Computed values

Bi2Ir2O7 (Fd-3m) | hybrid DFT (HSE06) | calculated band gap 0.00 eV; vs experimental value: band gap = 0 eV (a metal, no gap)
HfTaMo2Ge2 (P4mm) | hybrid DFT (HSE06) | calculated band gap 0.00 eV
rhombohedral IrCu5 (R32), -2.25% biaxial strain in the (10-10) plane | hybrid DFT (HSE06) | calculated band gap 0.00 eV
trigonal PbGeSeO6 (P312), -0.75% uniaxial strain along [0001] | Hartree-Fock | calculated band gap 10.66 eV
triclinic In12C2P3N (P1) | hybrid DFT (HSE06) | calculated band gap 0.00 eV
rhombohedral Bi3SbTe6 (R-3m), at 6 GPa | hybrid DFT (HSE06) | calculated band gap 0.41 eV
C8H16N2O8S2 (P-1), -1.5% uniaxial strain along [001], other dimensions held | r2SCAN+D3(BJ) | calculated band gap 3.65 eV
monoclinic C4H9N (P21/c) | CAM-B3LYP | calculated band gap 8.65 eV
rock-salt TaC, -0.8% biaxial strain in the (001) plane | rVV10 | calculated band gap 0.00 eV
2H-CuAlO2, +1.5% biaxial strain in the (10-10) plane | AM05 | calculated band gap 1.75 eV
monoclinic MgZn3S3Se (Cm) | DD-r2SCANH | calculated band gap 3.71 eV
tetragonal AmOCl (P4/nmm), +0.75% uniaxial strain along [110] | hybrid DFT (HSE06) (remark: doubtful) | calculated band gap 2.27 eV
RuPdNi2B2 (Fmm2), -2.4% biaxial strain in the (010) plane | hybrid DFT (HSE06) | calculated band gap 0.00 eV
2H-TaS2, +1.2% uniaxial strain along [1-100] | HSE06+D3(BJ) | calculated band gap 0.00 eV
Ag6AsPS8 (Pm), on the lattice of Ag6AsPSe8 | hybrid DFT (HSE06) | calculated band gap 1.64 eV
orthorhombic Co3Si (Cmcm) | hybrid DFT (HSE06) (remark: doubtful: it relaxed to a cell whose proportions differ from the given one's by over 8%) | calculated band gap 0.00 eV; vs experimental value: Co3Si (phase not stated): band gap = 0 eV (metallic, no gap)